DFT results

- CsScSn2Te6 (P1): HSEsol calculated smallest valence-to-conduction band separation at the same k-point 1.65 eV, mass per unit volume 5.03 g/cm^3
- F2 Fe1 (No. 12): r²SCAN+U mass per unit volume 4.06 g/cm^3, signed distance to the hull of all other phases (positive above) 119 meV/atom; vs expt.: F2 Fe1 (rutile, P42/mnm): density 4.28 g/cm³
- Cs1 Fe2 Li1 S4 (No. 8): r2SCAN calculated band gap E_g 1.0 eV
- Er2O2(CN2) (P-3m1): r2SCAN mass per unit volume 7.19 g/cm^3, signed distance to the hull of all other phases (positive above) -65 meV/atom
- Nb2 Se1 Ti6 (No. 189): r²SCAN+rVV10 net spin moment 0.0 μB/atom
- Be1 Ca1 Mg1 N2 (No. 14): HSE06 calculated band gap E_g 3.4 eV
- Co1 Mn1 S2 (No. 26): r²SCAN+rVV10 site magnetic moment (max.) 4.05 μ_B, magnetization 0.30 T, min(E_non-FM) − E_FM -230 meV per magnetic atom
- Mo5B2P (I4/mcm): r2SCAN volume per atom 12 Å³ per atom
- L12 MnNi3 (Pm-3m): r2SCAN site magnetic moment (max.) 3.54 μ_B, magnetization 1.45 T, magnitude of the spin polarization at the Fermi level 30 %, min(E_non-FM) − E_FM 115.1 meV per magnetic atom; vs expt.: ordered moment 3.18 μB (Cu3Au type, ordered, for Mn, 298 K, neutron diffraction), saturation magnetisation 1.09 T (0 K, atomically ordered, absolute saturation)
- Bi1 Se2 Tl1 (No. 166): r²SCAN+rVV10 bulk modulus B_0 43 GPa; vs expt.: bulk modulus 35.1 GPa (powder, equation of state under pressure)
- Ac6 I10 Os1 (No. 2): r²SCAN+rVV10 enthalpy of formation -1.5 eV atom⁻¹
- Pd1 Se4 Sn1 Tl2 (No. 140), element: Tl: PBEsol, harmonic Tl RMS thermal displacement per Cartesian direction at 298 K from PBEsol 0.204 Å